Computed values

Q: What does PBE+D3(BJ) give for HfSeSi (space group P4/nmm, tetragonal)?
A: The volume per atom is 17.7 Å^3/atom.
When it is measured, the volume is 18.27 Å³/atom (diffraction).

Task: estimate the rev-vdW-DF2 result for ZrWO5 (zirconium tungsten oxide) (space group Pm, monoclinic) (ε_biax = +1% in the (001) plane).
Answer: volume per atom 13.8 Å^3/atom

Task: estimate the PBEsol result for Sc3Al2InN6 (scandium aluminum indium nitride) (space group P31m, trigonal).
Answer: volume per atom 12.9 Å^3/atom

Task: estimate the LDA result for NaInS2 (sodium indium sulfide) (space group R-3m, rhombohedral).
Answer: volume per atom 20.0 Å^3/atom
When it is measured, the volume is 20.76 Å³/atom (diffraction).

Q: What does PBE give for HfZrAlN3 (space group P3m1)?
A: The volume per atom is 10.9 Å^3/atom.

Task: estimate the r2SCAN result for HgTiPt2 (space group Fm-3m).
Answer: volume per atom 16.6 Å^3/atom

Task: estimate the SevenNet-l3i5 (machine-learned potential) result for GaAl3As4 (gallium aluminum arsenide) (space group P2/m, monoclinic) (ε_biax = -1% in the (100) plane).
Answer: volume per atom 18.8 Å^3/atom

Task: estimate the MACE-MPA-0 (machine-learned potential) result for Si2TeS3 (space group C2).
Answer: volume per atom 26.6 Å^3/atom

Task: estimate the MACE-MPA-0+D3(BJ) (machine-learned potential) result for In3GaSe4 (indium gallium selenide) (space group P3m1, trigonal) (-1.5% uniaxial deformation along [1-100]).
Answer: volume per atom 28.7 Å^3/atom

Task: estimate the PBE result for Sc3Y2Al3N8 (space group Cm).
Answer: volume per atom 11.6 Å^3/atom

Task: estimate the PET-OMat-S (machine-learned potential) result for rock-salt GeTe.
Answer: volume per atom 27.0 Å^3/atom
When GeTe (Fm-3m) is measured, the volume is 26.81 Å³/atom (diffraction).

Task: estimate the PBE result for MnFe2Pt9 intermetallic (space group P4/mmm, tetragonal).
Answer: volume per atom 15.0 Å^3/atom